Calculated properties

compound, space group, method, atomic volume [Å^3/atom], expt.
SrMgSnZrO6, I-4, rigid-ion Morse (force field), 12.9, -
BaSrSnTiO6, F-43m, DFT (PBE), 13.4, -
InGa2ScO6 (indium gallium scandium oxide), Cm, MACE-MPA-0 (machine-learned potential), 12.4, -
antifluorite magnesium silicide, -, DFT (PBE), 21.4, volume = 21.34 Å³/atom (diffraction)
ZnBi, Pbca, DFT-LDA, 25.3, ZnBi (P63mc): volume = 33.44 Å³/atom (diffraction)
Au-In compound Au3In, Pmmn, DFT (PBEsol), 17.9, volume = 17.98 Å³/atom (diffraction)
Cu2GeSe3, Cc, DFT (PBE), 22.3, "volume = 21.48 Å³/atom (293 K, diffraction)"
Ni-Al compound NiAl7, Fmmm, DFT (PBEsol), 15.0, -
WC-type niobium mononitride, P-6m2, DFT-LDA, 10.5, volume = 10.44 Å³/atom (diffraction)
K2Pb3P (potassium lead phosphide), R-3m, r2SCAN meta-GGA, 31.4, -
HfZrCN, P4/mmm, PET-MAD-S 1.6 (machine-learned potential), 12.3, -
Si7C, P-43m, DFT (PBEsol), 17.2, -